Computed values

crystal & symmetry & system & method & result & observed \\
\hline
BaTi$_2$O$_5$ & Pnma & under biaxial strain of +1.5% in the (100) plane, other dimensions fixed & HSE06 hybrid DFT & theoretical smallest direct gap 4.691 eV & - \\
Ga$_2$BPAs$_2$ & Imm2 & under biaxial strain of +3% in the (001) plane, other dimensions fixed & evGW0@r2SCAN & theoretical smallest direct gap 1.394 eV & - \\
hexagonal diamond Si & P63/mmc & - & AM05 & theoretical smallest direct gap 0.992 eV & Si (Fd-3m): smallest direct gap = 3.4 eV (300 K) \\
Hf4Pt4TlInSb2 & I-4 & - & MN12-SX & theoretical smallest direct gap 1.253 eV & - \\
Ag$_3$AsO$_4$ & R3c & - & r2SCAN meta-GGA & theoretical smallest direct gap 0.454 eV & Ag3AsO4 (P-43n): band gap = 1.55 eV (powder, diffuse reflectance) \\
LaAlTiO$_5$ & C2/c & fixed LaAlSiO$_5$ cell & DD-r2SCANH & theoretical smallest direct gap 6.183 eV; median energy of the optical transitions 11.38 eV & - \\
Cs3SbF6 & R3 & on the lattice of Rb3SbF6 & RS-DDH & theoretical smallest direct gap 7.686 eV & - \\
C2H6S2 & P212121 & - & HSE06+D3(BJ) & theoretical smallest direct gap 5.419 eV; hole mass (harmonic mean over directions) 3.661 m_e & - \\
C$_8$H$_5$ClAs$_4$ & P$\bar{1}$ & - & DSH+SOC & theoretical smallest direct gap 2.600 eV & - \\
ThSnSe$_3$ & P2$_1$/m & - & DD-RSH-CAM & theoretical smallest direct gap 1.341 eV & - \\
SrO$_2$ & I4/mmm & at a pressure of 12 GPa & DD-RSH-CAM & theoretical smallest direct gap 6.466 eV & - \\
Pb3SeTe2 & Immm & - & evGW@r2SCAN & theoretical smallest direct gap 0.826 eV & - \\
CdZnGeSe4 & I-4 & - & r2SCAN0 & theoretical smallest direct gap 2.734 eV & - \\
Pb$_3$O$_4$ & Pbam & +1% strain applied along the [100] axis & HSE06 hybrid DFT & theoretical smallest direct gap 2.637 eV; hole mass (harmonic mean over directions) 0.729 m_e & - \\
2H-MoTe2 & P63/mmc & +6.75% shear strain between [1-100] and [0001] & HSE06 hybrid DFT & theoretical smallest direct gap 1.390 eV & unstrained MoTe2 (P63/mmc): smallest direct gap = 1.06 eV (spectroscopic ellipsometry) \\
ZrPt$_2$Se$_6$ & P$\bar{3}$1m & - & SCAN & theoretical smallest direct gap 1.032 eV & - \\